First-principles data

Task: estimate the r²SCAN+U result for CrVF6 (R-3) (at 600 K).
Answer: lattice thermal conductivity 6.3 W/(m K), κL (isotopically pure) 6.3 W/(m K), lattice thermal conductivity at a grain size of 100 nm 5.3 W/(m K), phonon thermal diffusivity Dph 1.9 mm²/s, heat capacity at constant volume (Cv) 3.25 MJ/(m³ K) and mode-heat-capacity-weighted average anharmonic linewidth as a percentage of frequency 4.1

Q: What does r2SCAN meta-GGA give for Sc5Sb4S (I4/mmm)?
A: The electronic density of states N(EF) with SO coupling is 0.27 per eV per atom.

Task: estimate the r2SCAN meta-GGA result for Na2ZnO2 (P21/c).
Answer: rms displacement of O along the a axis at 298 K 0.103 angstrom, rms vibrational amplitude of O in the b direction at 298 K 0.095 angstrom and √⟨u_c²⟩ of O at 298 K 0.098 angstrom

Q: What does r²SCAN+SOC give for conduction-band electrons in half-Heusler VRuSb (remark: The undoped crystal's own electrons and holes change the coefficient by 10 μV/K or more up to 10¹⁹ per cm³ at 600 K and up to 10²⁰ at 900 K, and the second set's often at heavier doping and lower temperature too. Those values hang on the gap, and on giving electrons and holes the same relaxation time. HSE06 gives these bands a gap of 1.05 eV)?
A: The Seebeck coefficient at 900 K and a carrier concentration of 1e+18 cm⁻³ is -34 μV K⁻¹, the Seebeck coefficient at 900 K and a carrier concentration of 1e+19 cm⁻³ is -90 μV K⁻¹, the Seebeck coefficient at 900 K and a carrier concentration of 1e+20 cm⁻³ is -287 μV K⁻¹ and the Seebeck coefficient at 900 K and a carrier concentration of 1e+21 cm⁻³ is -192 μV K⁻¹.

Q: What does r2SCAN meta-GGA give for BiMgO2F (P4mm) (remark: signs depend on the cell's orientation)?
A: The r33 Pockels coefficient is 3.43 pm/V, the r51 Pockels coefficient is 1.69 pm/V and the r13 Pockels coefficient is 0.23 pm/V.

Q: What does r²SCAN+SOC give for p-type transport in Pb2Te3 (C2/c) (remark: The undoped crystal's own electrons and holes change the coefficient by 10 μV/K or more up to 10¹⁸ per cm³ at 300 K, up to 10¹⁹ at 600 K and up to 10²⁰ at 900 K, and the second set's often at heavier doping and lower temperature too. Those values hang on the gap, and on giving electrons and holes the same relaxation time. r2SCAN usually makes a gap too narrow. HSE06 gives these bands a gap of 0.42 eV)?
A: The Seebeck coefficient at 300 K and a carrier concentration of 1e+18 cm⁻³ is 495 μV K⁻¹, the Seebeck coefficient at 300 K and a carrier concentration of 1e+19 cm⁻³ is 315 μV K⁻¹, the Seebeck coefficient at 300 K and a carrier concentration of 1e+20 cm⁻³ is 142 μV K⁻¹ and the Seebeck coefficient at 300 K and a carrier concentration of 1e+21 cm⁻³ is 40 μV K⁻¹.

Q: What does r²SCAN+SOC give for BaAu2P4 (Fddd) (remark: The undoped crystal's own electrons and holes change the coefficient by 10 μV/K or more up to 10¹⁸ per cm³ at 600 K and up to 10¹⁹ at 900 K, and the second set's often at heavier doping and lower temperature too. Those values hang on the gap, and on giving electrons and holes the same relaxation time. r2SCAN usually makes a gap too narrow. HSE06 gives these bands a gap of 0.75 eV)?
A: The intrinsic electrical conductivity divided by the relaxation time at 300 K is 0.00043 ×10¹⁸ per Ω m s, the intrinsic electrical conductivity divided by the relaxation time at 600 K is 0.14 ×10¹⁸ per Ω m s and the intrinsic electrical conductivity divided by the relaxation time at 900 K is 1.2 ×10¹⁸ per Ω m s.

Q: What does r2SCAN meta-GGA give for SrAl2O(BO3)2 (R-3c)?
A: The average on-site harmonic force constant for strontium is 110 N/m, the average on-site harmonic force constant for aluminum is 477 N/m, the average on-site harmonic force constant for boron is 650 N/m and the average on-site harmonic force constant for oxygen is 367 N/m.

Q: What does r²SCAN+U give for yttrium chromite (YCrO3) (R-3c) (remark: has imaginary modes; without LO-TO splitting)?
A: The highest phonon wavenumber at q = 0 (without LO–TO splitting) is 751 cm-1.

Q: What does r²SCAN+U give for Zn2Cr3O8 (P63mc) (at 300 K)?
A: The Λ_median of heat-carrying phonons is 50 nm, the median velocity of the phonons responsible for heat conduction is 3.7 km/s and the median τ of heat-carrying phonons is 10 ps.

Task: estimate the r2SCAN meta-GGA result for NbNi3 (Pmmn) (at 300 K).
Answer: percentage ratio of third-order to harmonic forces under classical thermal sampling 14, percentage of the inverse lifetime of heat-carrying phonons due to four-phonon collisions 10 and percentage contribution of tunneling to thermal conductivity 2

Q: What does r2SCAN meta-GGA give for LaTiTaO6 (C2) (remark: signs depend on the cell's orientation)?
A: The r63 Pockels coefficient is 0.35 pm/V and the r61 Pockels coefficient is -0.33 pm/V.

Task: estimate the r2SCAN meta-GGA result for Mg7SiN6 (Ibam) (at 300 K).
Answer: phonon frequency below which 50% of the heat is carried 89 cm-1 and phonon frequency below which 90% of the heat is carried 253 cm-1

Task: estimate the r²SCAN+rVV10 result for NaSrAs (P-62m).
Answer: cell volume per atom 26.7 Å³/atom
As measured, it has a volume of 27.04 Å³/atom (diffraction).

Q: What does r²SCAN+SOC give for Sr2CaPN (P4/mmm) (remark: The undoped crystal's own electrons and holes change the coefficient by 10 μV/K or more up to 10¹⁹ per cm³ at 900 K, and the second set's often at heavier doping and lower temperature too. Those values hang on the gap, and on giving electrons and holes the same relaxation time. r2SCAN usually makes a gap too narrow. HSE06 gives these bands a gap of 1.06 eV)?
A: The undoped conductivity σ along lattice vector a divided by scattering time τ at 600 K is 0.0063 ×10¹⁸ per Ω m s, the undoped conductivity σ along lattice vector a divided by scattering time τ at 900 K is 0.097 ×10¹⁸ per Ω m s, the undoped conductivity σ along lattice vector c divided by scattering time τ at 600 K is 0.0034 ×10¹⁸ per Ω m s and the undoped conductivity σ along lattice vector c divided by scattering time τ at 900 K is 0.058 ×10¹⁸ per Ω m s.

Q: What does r²SCAN+SOC give for Ag2HgSnTeS3 (Cm) (remark: The undoped crystal's own electrons and holes change the coefficient by 10 μV/K or more up to 10¹⁹ per cm³ at 300 K, up to 10²⁰ at 600 K and up to 10²⁰ at 900 K, and the second set's often at heavier doping and lower temperature too. Those values, of which some even have their sign reversed, hang on the gap, and on giving electrons and holes the same relaxation time. r2SCAN usually makes a gap too narrow. HSE06 gives these bands a gap of 0.66 eV)?
A: The intrinsic Seebeck coefficient at 300 K is -131 μV K⁻¹, the intrinsic Seebeck coefficient at 600 K is -73 μV K⁻¹ and the intrinsic Seebeck coefficient at 900 K is -61 μV K⁻¹.

Task: estimate the r²SCAN and r²SCAN+rVV10 result for Re2O5(SO4)2 (Pba2).
Answer: highest polar LO phonon frequency 1405 cm-1

Task: estimate the r2SCAN meta-GGA result for CaPtIrO6 (P-31c) (at 600 K).
Answer: percentage ratio of third-order to harmonic forces under classical thermal sampling 20, percentage of the inverse lifetime of heat-carrying phonons due to four-phonon collisions 9 and percentage contribution of tunneling to thermal conductivity 6

Q: What does HSE06+SOC give for Cd2ZnSe3 (Imm2)?
A: The intrinsic a-axis thermopower at 900 K is -600 μV K⁻¹, the Seebeck coefficient along b at zero doping and T = 900 K is -692 μV K⁻¹ and the undoped thermopower at 900 K with ∇T along c is -651 μV K⁻¹.

Task: estimate the r²SCAN+rVV10 result for BaTe2 (I4/mcm) (at 300 K).
Answer: intragrain lattice thermal conductivity along a for a grain size of 100 nm 1.3 W/(m K), grain-interior phonon thermal conductivity parallel to b at 100 nm grain size 1.3 W/(m K) and c-axis lattice thermal conductivity of a single 100 nm grain 1.3 W/(m K)

Q: What does r2SCAN meta-GGA give for cadmium(II) oxide (CdO) (F-43m) (at 300 K)?
A: The cutoff frequency for 50% of the phonon heat transport in 100 nm grains is 64 cm-1 and the cutoff frequency for 90% of the phonon heat transport in 100 nm grains is 152 cm-1.

Q: What does r2SCAN meta-GGA give for VB3 (C2/m)?
A: The plasma frequency ωp is 3.1 eV, the rms electron speed at EF is 0.38 ×10⁶ m/s, the N_↑(EF) + N_↓(EF) is 0.19 per eV per atom, the electron-phonon coupling strength is 0.21, the transport EPC parameter is 0.22 and the median phonon energy weighted by α_tr²F(ω)/ω is 54 meV.

Task: estimate the r²SCAN and r²SCAN+rVV10 result for full-Heusler Ba2AuSb.
Answer: static dielectric constant ε0 26.0

Task: estimate the HSE06+SOC result for p-type transport in WMo3Se4S4 (P3m1).
Answer: Seebeck coefficient at 600 K and a carrier concentration of 1e+18 cm⁻³ 602 μV K⁻¹, Seebeck coefficient at 600 K and a carrier concentration of 1e+19 cm⁻³ 406 μV K⁻¹, Seebeck coefficient at 600 K and a carrier concentration of 1e+20 cm⁻³ 217 μV K⁻¹ and Seebeck coefficient at 600 K and a carrier concentration of 1e+21 cm⁻³ 75 μV K⁻¹